First-principles data

Within r2SCAN, the (010) facet of monoclinic Ti4CoAl3 (Cm, #8) (d_slab = 6.0 Å) is found to have a surface energy of 1.9 J m⁻².
Within HSE06, Sb substituting for C (5-fold site) in rhombohedral Al4C3 (R-3m) (1 in 27) is found to have a computed largest spacing between adjacent energy levels near the Fermi level of 1.381 eV and a computed electronic gap between occupied and empty levels of 0.000 eV. As measured, undoped Al4C3 (R-3m) has a band gap of 2.3 eV (single crystal, optical absorption).
Within PBEsol, a Mg atom occupying a Nb lattice site in β-Nb2C (P-31m, #162) (1 in every 18 substituted) is found to have a substitution energy of 2.2 eV.
The neutral B interstitial in tetragonal Ba2MoO4 (I4/mmm, #139) (35-site supercell) was studied in PBEsol, where its average DOS within approximately ±0.4 eV of the Fermi level equals 0.355 states/eV per atom.
Within PBEsol, neutral Lu on the Pb site in monoclinic LuPb2SbO6 (C2/m, #12) (30-atom supercell, referenced to the pure elements) is found to have an energy of formation of -3.5 eV.
Within r2SCAN, V substituting for Sn in BaCu2SnSe4 (Ama2) (1 in 4) is found to have a total spin moment ms of the cell of 1 μB and a maximum local spin moment of 1.485 μB.
Within r2SCAN, neutral Hf on the Rh site in trigonal HfRhP (P31m, #157) (27-site supercell) is found to have a mean radial displacement of the defect's first coordination shell (positive outward) of 0.069 angstrom and a max. displacement of host atoms of 0.175 angstrom.
Within HSE06, the (001) facet of orthorhombic BaCuSnSb (Cmcm, #63) (d_slab = 12.0 Å) is found to have a WF of 3.5 eV.
Within SevenNet-l3i5 (machine-learned potential), a neutral Al vacancy defect in monoclinic GaAlSSe2 (Cc, #9) (30-atom supercell, referenced to the pure elements) is found to have an energy of formation of 3.9 eV.
The (10-11) surface of HfNi6Si6 (P6/mmm) (3.7 Å film) was studied in SOGGA, where its computed energy gap equals 0.0 eV.
A neutral P vacancy defect in orthorhombic RbPS3 (Immm, #71) (40-site supercell) was studied in r2SCAN, where its computed largest spacing between adjacent energy levels near the Fermi level equals 1.361 eV and its computed electronic gap between occupied and empty levels equals 0.578 eV.
The (001) facet of monoclinic CsAuSe3 (C2/c, #15) (d_slab = 14.1 Å) was studied in PET-MAD-S 1.6 (machine-learned potential), where its surface energy equals 0.1 J m⁻².